With r2SCAN+rVV10 shifted to the HSE06 gap, we obtain for PF5 in I4/m a n(0) of 1.41, a high-frequency relative permittivity of 1.98, a real part of the complex refractive index at 589 nm of 1.41, a long-wavelength refractive-index anisotropy of 0.019, an optical birefringence at 589 nm of 0.020 and a constringence of 130. With r2SCAN, we obtain for monoclinic Ba3Cu2Ag4 in C2/m, #12 a shortest Cu–Ag bond length of 2.63 Å and a shortest Ba–Ag bond length of 3.44 Å. Calculations on tetragonal WRhZn in P4/nmm, #129 with r2SCAN yield an unscreened free-electron (Drude) plasma energy of 5.21 eV, a smallest principal Drude plasma energy ħω_p of 4.26 eV, a lowest bulk plasmon energy of 14.55 eV, a solar absorptance of an opaque sample of 38 %, a VLT (10 nm film) of 12 % and an energy width ΔE of the hyperbolic window of 0.00 eV. Calculations on tetragonal Na3FeH7 in P4_2/mnm, #136 with r2SCAN yield an electron band mass of 1.10 m0. With r2SCAN+rVV10, we obtain for tetragonal RbLi2AsSe4 in I-42m, #121 a magnitude of the Li quadrupole coupling constant of 0.127 MHz, a highest pure quadrupole resonance frequency of lithium of 0.064 MHz, an arsenic electric field gradient (V_zz) of -0.085 ×10²¹ V/m², a quadrupole asymmetry parameter for arsenic of 0.00, a magnitude of the As quadrupole coupling constant of 0.643 MHz and a highest pure quadrupole resonance frequency of arsenic of 0.321 MHz. With r2SCAN+rVV10, we obtain for hexagonal Te (tellurium) in P6_3mc, #186 an effective mass of conduction electrons within the a–b plane of 0.085 m0 and an electron effective mass along c of 0.13 m0. When Te (P3121) is measured, the electron mass is 0.167 m_e (single crystal, in the basal plane, 300 K, at photon energy 44.3 meV, nonparabolic band, cyclotron resonance) and the electron mass is 0.07 m_e (along c). Calculations on RbSmSe2 in R-3m with r2SCAN+rVV10 yield a modulus of rigidity of 24.8 GPa, a Young's modulus of 61.6 GPa, a negative ratio of transverse to axial strain of 0.24, a mass per unit volume of 5.22 g/cm³, a bulk modulus (K) of 40.1 GPa and an elastic anisotropy index Aᵁ of 0.74. With r2SCAN, we obtain for tetragonal ordered Cd0.5Zn0.5Se2C2N2 in I-4, #82 a shortest C–N bond length of 1.16 Å, a shortest C–Se bond length of 1.80 Å, a shortest Zn–N bond length of 1.95 Å and a shortest Cd–Se bond length of 2.69 Å. Calculations on cubic MgPdAuIn in F-43m, #216 with r2SCAN yield an incompressibility of 114 GPa. Calculations on triclinic C12H18O2 in P-1, #2 with r2SCAN+rVV10 yield an energy separation ΔE to the next valence band of 0.00 eV. With r2SCAN, we obtain for rhombohedral ScTa3Fe8 in R3m, #160 a modulus of rigidity of 99.8 GPa, a Young's modulus of 252 GPa, a negative ratio of transverse to axial strain of 0.26, a mass per unit volume of 10.5 g/cm³, a bulk modulus (K) of 176 GPa and an elastic anisotropy index Aᵁ of 0.15. Calculations on hexagonal Ba4Zn3Si5 in P-6m2, #187 with r2SCAN yield an average Ba Bader charge of 1.24 e, an average Zn Bader charge of -0.18 e and an average Si Bader charge of -0.88 e. Calculations on Ba2GaTiSe5 in Cmc21 with HSE06 yield a calculated E_g (direct) of 1.85 eV. Calculations on monoclinic Tl4MoF7 in C2/m, #12 with r2SCAN+U yield a number of 2p electrons per fluorine atom in filled states of 5.6 and a centre of gravity of the occupied F 2p states with respect to the top of the valence band of -4.06 eV. With r2SCAN, we obtain for V4AuC2Sb in P-6m2 a calculated fundamental gap including spin–orbit effects of 0.00 eV. With r2SCAN, we obtain for PuS2O9 in P-1 an effective mass of holes at an angle of 5° to [1−11] of 15 m0. With r2SCAN+rVV10, we obtain for trigonal RbCaBiCl6 in P-31c, #163 an electron band mass of 4.00 m0. With r2SCAN, we obtain for tetragonal SmOs2Si2 in I4/mmm, #139 a ΔE_f of -0.78 eV atom⁻¹. Calculations on LaFeRhSi2 in I-4m2 with r2SCAN yield an average La Bader charge of 1.54 e, an average Fe Bader charge of -0.05 e, an average Rh Bader charge of -1.19 e and an average Si Bader charge of -0.15 e. With r2SCAN, we obtain for monoclinic TaRh2Ir8 in C2/m, #12 an unscreened free-electron (Drude) plasma energy of 4.80 eV, a smallest principal Drude plasma energy ħω_p of 4.70 eV, a LSPR quality factor −ε′/ε″ (λ = 633 nm) of 0.57, a solar absorptance of an opaque sample of 24 %, a VLT (10 nm film) of 11 % and an energy width ΔE of the hyperbolic window of 0.00 eV. Calculations on monoclinic Sr2GeCl6 in P2_1/c, #14 with r2SCAN+rVV10 yield an electron m* (∥ b) of 0.94 m0, an effective electron mass at 11° to the c direction of 2.5 m0 and a CB effective mass m_e* at 11° from the a* direction of 12 m0. With r2SCAN, we obtain for hexagonal Sr2Pt7Al12 in P-6, #174 a ΔE_f of -1.00 eV atom⁻¹. With r2SCAN+U+rVV10, we obtain for cubic Cs2HgMnCl6 in Fm-3m, #225 a calculated bandgap energy of 1.01 eV. With r2SCAN + spin-orbit coupling, we obtain for orthorhombic RaZnOS in Cmcm, #63 a valence-band spin splitting of 0.00 meV, a spin-splitting coefficient α_VB of 0.00 eV Å, a spin-splitting energy ΔE (CB) of 0.00 meV and a conduction-band spin-splitting constant α of 0.00 eV Å.